Task: estimate the DFT-PBE result for Sr2CrZn4Ge (space group Cmcm, orthorhombic).
Answer: net spin moment 0.47 Bohr magnetons per atom

As measured, EuTiO3 (I4/mcm) has a saturation moment per atom of 1.386 μB (powder, in a saturating field, 1.3 K, saturation magnetisation above 1.4 T).
Q: What does DFT-PBE give for cubic ETO?
A: The net spin moment is 1.37 Bohr magnetons per atom.

Task: estimate the DFT-r2SCAN result for VNb2TaSe8 (space group Cmmm, orthorhombic).
Answer: net spin moment 0.25 Bohr magnetons per atom

Q: What does DFT-PBEsol give for CrFeCuIn (space group P4mm, tetragonal) (pressure: 4 GPa) (remark: not the ground state)?
A: The net spin moment is 1.19 Bohr magnetons per atom.

Task: estimate the DFT-PBEsol result for RhNiCu (space group I4mm, tetragonal).
Answer: net spin moment 0.43 Bohr magnetons per atom

Task: estimate the DFT (LDA) result for VSn2S6 (space group P-3m1, trigonal) (uniaxially strained by -3% along [11-20]).
Answer: net spin moment 0.11 Bohr magnetons per atom

Q: What does PBE+D2 give for brucite-type H2MnO2 (remark: not the ground state)?
A: The net spin moment is 1.00 Bohr magnetons per atom.

Task: estimate the DFT-PBEsol result for MgCoAu (space group Amm2, orthorhombic) (pressure: 5 GPa).
Answer: net spin moment 0.48 Bohr magnetons per atom

Q: What does DFT (LDA) give for MgNiCr4O8 (space group F-43m, cubic) ((111)-plane biaxial strain: +2.4%)?
A: The net spin moment is 0.90 Bohr magnetons per atom.

Task: estimate the DFT (LDA) result for Ba2RuNbO6 (space group P4/mmm, tetragonal) ((110)-plane biaxial strain: +3%).
Answer: net spin moment 0.08 Bohr magnetons per atom

Task: estimate the LAK result for TaFe2B4 (space group Immm, orthorhombic).
Answer: net spin moment 0.62 Bohr magnetons per atom

Q: What does PBE+U give for NaTl2MnF6 (space group I4/mmm, tetragonal)?
A: The net spin moment is 0.00 Bohr magnetons per atom.

Q: What does DFT-PBEsol give for NdIr3B2 (space group P6/mmm, hexagonal)?
A: The net spin moment is 0.55 Bohr magnetons per atom.

Q: What does DFT-PBEsol give for Ni4In (space group P-6m2)?
A: The net spin moment is 0.37 Bohr magnetons per atom.

Q: What does r²SCAN+rVV10 give for CoAuZn2 (space group P4/mmm, tetragonal)?
A: The net spin moment is 0.28 Bohr magnetons per atom.

Task: estimate the PW91 result for copper iron selenide (space group P-42m, tetragonal) (remark: not the ground state).
Answer: net spin moment 0.58 Bohr magnetons per atom